Calculated properties

Q: What does DFT-LDA give for orthorhombic AlGa₂InAs₄ (space group No. 25) (+2.4% biaxial strain in the (100) plane)?
A: The mean atomic volume is 24.3 Å³/atom.

Task: estimate the rigid-ion Morse (force field) result for MgO (space group R3m).
Answer: mean atomic volume 12.1 Å³/atom
In experiments on MgO (Fm-3m), the volume is 9.34 Å³/atom (diffraction).

Q: What does DFT-LDA give for orthorhombic Co₂WB₄ (space group No. 71)?
A: The mean atomic volume is 7.9 Å³/atom.

Q: What does HSE06 hybrid DFT give for hexagonal Al₃Ga₂AgMg₃ (space group No. 189)?
A: The mean atomic volume is 18.6 Å³/atom.

Task: estimate the DFT-LDA result for Li2BaCaAs2 (space group P-3m1).
Answer: mean atomic volume 22.0 Å³/atom

Task: estimate the HSE12 result for cubic SnBaO₃ (space group No. 221).
Answer: mean atomic volume 13.9 Å³/atom
As measured, it has a volume of 13.87 Å³/atom (diffraction).

Q: What does GFN1-xTB (tight binding) give for orthorhombic Al₆As₅Sb (space group No. 21)?
A: The mean atomic volume is 22.3 Å³/atom.

Task: estimate the DFT (PBEsol) result for YNbO4 (space group I41/amd).
Answer: mean atomic volume 14.4 Å³/atom
As measured, YNbO4 (C2/c) has a volume of 12.22 Å³/atom (diffraction).

Q: What does HSE06 hybrid DFT give for Ta2MoRh (space group P4/mmm)?
A: The mean atomic volume is 16.2 Å³/atom.

Q: What does DFT (PBEsol) give for trigonal SnPb₂S₂Te (space group No. 164) (+1.2% uniaxial strain along [0001])?
A: The mean atomic volume is 27.4 Å³/atom.

Task: estimate the r2SCAN meta-GGA result for rock-salt MgSe (space group No. 225) (-1.5% uniaxial strain along [111]).
Answer: mean atomic volume 20.3 Å³/atom

Task: estimate the TM result for tetragonal Bi₂O₂Se (space group No. 139) (+1.5% uniaxial strain along [001]).
Answer: mean atomic volume 18.5 Å³/atom
When unstrained Bi2O2Se (I4/mmm) is measured, the volume is 18.49 Å³/atom (diffraction).